Computed values

Calculations on orthorhombic KNH$_2$SO$_3$ [No. 57] with DFT-r2SCAN yield a cell volume per atom of 12.6 Å3/atom.
Calculations on orthorhombic Mg$_6$Ni$_5$Rh [No. 65] with DFT-r2SCAN yield a cell volume per atom of 13.8 Å3/atom.
Calculations on monoclinic La$_6$RhPt$_5$ [No. 12] with DFT-r2SCAN yield a cell volume per atom of 26.7 Å3/atom.
Calculations on Na2MgI2Br2 [Cmmm] with r2SCAN+rVV10 yield a cell volume per atom of 30.6 Å3/atom.
Calculations on rhombohedral BaNiIr$_2$ [No. 166] with DFT-r2SCAN yield a cell volume per atom of 22.9 Å3/atom.
With r2SCAN+rVV10, we obtain for rhombohedral Y$_7$PtBr$_{12}$ [No. 148] a cell volume per atom of 30.6 Å3/atom.
Calculations on Fe2MnSn [I4mm] with DFT-r2SCAN yield a cell volume per atom of 14.7 Å3/atom.
Calculations on tetragonal TiTaMoRu [No. 99] with DFT-r2SCAN yield a cell volume per atom of 15.6 Å3/atom.
With DFT-r2SCAN, we obtain for tetragonal Ba$_2$H$_2$BrCl [No. 99] a cell volume per atom of 24.5 Å3/atom.
Calculations on orthorhombic Li$_4$Ba$_2$SrAs$_4$ [No. 71] with DFT-r2SCAN yield a cell volume per atom of 23.2 Å3/atom.
With r2SCAN+U, we obtain for cubic LaCrF$_6$ [No. 225] a cell volume per atom of 19.0 Å3/atom.
Calculations on cubic Ti$_6$PtBi [No. 200] with DFT-r2SCAN yield a cell volume per atom of 17.1 Å3/atom.
With DFT-r2SCAN, we obtain for tetragonal FeCo$_5$Ga$_2$ [No. 139] a cell volume per atom of 11.6 Å3/atom.
Calculations on Gd2CoZnAs2O2 [P-4m2] with DFT-r2SCAN yield a cell volume per atom of 17.1 Å3/atom.
When C8H4N8Tl2 (C2/c) is measured, the volume is 12.35 Å³/atom (100 K, diffraction). With r2SCAN+rVV10, we obtain for monoclinic C$_8$H$_4$N$_8$Tl$_2$ [No. 15] a cell volume per atom of 12.0 Å3/atom.
Calculations on Ti3C2 [C2/m] with DFT-r2SCAN yield a cell volume per atom of 12.1 Å3/atom.
With DFT-r2SCAN, we obtain for VNi4Al3 [P4/mmm] a cell volume per atom of 11.9 Å3/atom.
With DFT-r2SCAN, we obtain for YSc5Pd6 [Cmmm] a cell volume per atom of 18.5 Å3/atom.
Calculations on tetragonal CaNbGe [No. 129] with DFT-r2SCAN yield a cell volume per atom of 22.1 Å3/atom.
With DFT-r2SCAN, we obtain for ThCr2Si2-type NdCo2P2 a cell volume per atom of 14.8 Å3/atom.
Calculations on triclinic C$_{18}$H$_{14}$BrN$_3$O$_2$ [No. 2] with r2SCAN+rVV10 yield a cell volume per atom of 9.8 Å3/atom.
Calculations on monoclinic Rb$_5$V$_2$S$_6$ [No. 15] with r2SCAN+rVV10 yield a cell volume per atom of 32.2 Å3/atom.
With DFT-r2SCAN, we obtain for monoclinic Pd$_3$Sn$_4$ [No. 12] a cell volume per atom of 20.6 Å3/atom.
With DFT-r2SCAN, we obtain for orthorhombic MoNi$_4$Cu$_2$ [No. 65] a cell volume per atom of 11.5 Å3/atom.
When C2H4CdCl2N4 (P21/c) is measured, the volume is 12.61 Å³/atom (298 K, diffraction). With r2SCAN+rVV10, we obtain for monoclinic C$_2$H$_4$CdCl$_2$N$_4$ [No. 14] a cell volume per atom of 12.2 Å3/atom.
When K2Pb3(CO3)3F2 (P63/mmc) is measured, the volume is 14.87 Å³/atom (293 K, diffraction). With r2SCAN+rVV10, we obtain for hexagonal K$_2$Pb$_3$(CO$_3$)$_3$F$_2$ [No. 194] a cell volume per atom of 14.6 Å3/atom.
Calculations on tetragonal WRhPt [No. 107] with DFT-r2SCAN yield a cell volume per atom of 14.8 Å3/atom.
Calculations on orthorhombic Sr$_4$InGe$_3$ [No. 25] with DFT-r2SCAN yield a cell volume per atom of 30.7 Å3/atom.
With DFT-r2SCAN, we obtain for tetragonal K$_2$CaCeF$_8$ [No. 119] a cell volume per atom of 15.5 Å3/atom.
Calculations on Mg5Au4In [P4/mmm] with DFT-r2SCAN yield a cell volume per atom of 18.6 Å3/atom.
Calculations on monoclinic Cs$_2$Pd$_2$NpTe$_4$ [No. 12] with r2SCAN+rVV10 yield a cell volume per atom of 33.4 Å3/atom.
With DFT-r2SCAN, we obtain for orthorhombic Li$_2$CuZnF$_8$ [No. 65] a cell volume per atom of 10.3 Å3/atom.